DFT results

According to revPBE, MnPb2Si2Ta [C2/m] has a net spin moment of 0.55 μB per atom.

According to r²SCAN, CrO3Sb [P4mm] (at 6 GPa) has a net spin moment of 0.60 μB per atom.

According to WC, L12 MnPd3 [Pm-3m] has a net spin moment of 1.09 μB per atom.

According to SCAN, CrZrHfN3 [I4mm] has a net spin moment of 0.44 μB per atom.

According to GGA-PBE, CCo3Fe3Ga2 [P4mm] (at 1.5 GPa) has a net spin moment of 0.81 μB per atom.

At the GGA-PBE level, FeIr [R-3m] (+3% biaxial strain in the (0001) plane) shows a net spin moment of 0.00 μB per atom.

According to GGA-PBEsol, MgMn2Se3 [Cmcm] (+3% biaxial strain in the (001) plane, other dimensions held) has a net spin moment of 0.00 μB per atom.

According to RPBE, FePt3 [P4/mmm] (at 4.5 GPa) has a net spin moment of 0.00 μB per atom. Experimentally, Fe0.25Pt0.75 (alloy, Fm-3m) at ambient pressure has a saturation moment per atom of 0.94 μB (4.2 K, magnetization).

According to PW91, Au2CoIn3 [P3m1] has a net spin moment of 0.24 μB per atom.

At the RPBE level, Mn2SSe [C222] shows a net spin moment of 0.00 μB per atom.

According to GGA-PBE, Ni3Pt [C2/m] (-0.5% uniaxial strain along [001]) has a net spin moment of 0.60 μB per atom. As measured, unstrained Ni0.75Pt0.25 (alloy) has a saturation moment per atom of 0.44 μB.

According to GGA-PBEsol, NdTe2Tl [R-3m] has a net spin moment of 0.77 μB per atom.

At the r²SCAN level, Ni3Pd [Pmmn] (spins ferromagnetic) shows a net spin moment of 0.66 μB per atom. Experimentally, Ni0.75Pd0.25 (alloy, Fm-3m) has a saturation moment per atom of 0.59 μB.

According to LDA, Mo2TiVO8 [Pmmm] has a net spin moment of 0.17 μB per atom.

According to LDA, a sheet of VNbS4 (+4% biaxial strain in its plane) has a net spin moment of 0.13 μB per atom.

According to GGA-PBEsol, GdPd3B [Pm-3m] has a net spin moment of 1.42 μB per atom.

According to LAK, Mn2ZrTiO6 [R3] (-1.5% biaxial strain in the (0001) plane) has a net spin moment of 0.00 μB per atom.

At the GGA-PBE level, AlCuN2Rb [P-4m2] (-0.5% biaxial strain in the (001) plane) shows a net spin moment of 0.13 μB per atom.

At the PBE+U level, CoO6TeY [P-31c] shows a net spin moment of 0.00 μB per atom.

According to GGA-PBEsol, Co4CuTa2Ti3 [P4mm] has a net spin moment of 0.24 μB per atom.

According to LDA, cobalt (Co) [Im-3m] has a net spin moment of 1.68 μB per atom. Measurements on Co (Im-3m) find a saturation moment per atom of 1.41 μB (bcc).

At the SCAN level, Fe3Sn2 [R-3m] shows a net spin moment of 1.37 μB per atom. In experiments on it, the net moment is 1.18 μB/atom (roughly, at 5 K).

At the WC level, AlFeO6Sc2 [C2/m] (remark: doubtful) shows a net spin moment of 0.24 μB per atom.

At the GGA-PBEsol level, Co3Fe4Ni [Cmmm] (+1.5% uniaxial strain along [010], other dimensions held) shows a net spin moment of 2.16 μB per atom.

According to LAK, hexagonal FeTe [P63/mmc] (started as P63/mmc) has a net spin moment of 1.15 μB per atom.

According to GGA-PBEsol, GaLi2O4V [P2/m] has a net spin moment of 0.25 μB per atom.

According to GGA-PBEsol, O4SnV [Cmmm] (+2.4% shear strain between [100] and [001]) has a net spin moment of 0.17 μB per atom.

According to GGA-PBE, NaCrP2S7 [C2] (+2.4% biaxial strain in the (001) plane) has a net spin moment of 0.27 μB per atom.

At the GGA-PBEsol level, NdFeCoGe2 [I-4m2] shows a net spin moment of 0.68 μB per atom.

At the GGA-PBEsol level, InLa2O6Ru [I4/m] shows a net spin moment of 0.10 μB per atom.

According to GGA-PBE, ordered VTa0.5Nb0.5O4 [Imm2] (-0.8% uniaxial strain along [010]) has a net spin moment of 0.33 μB per atom.

According to HSE, Br3CrIn [P21/c] (-1.5% biaxial strain in the (001) plane) has a net spin moment of 0.80 μB per atom.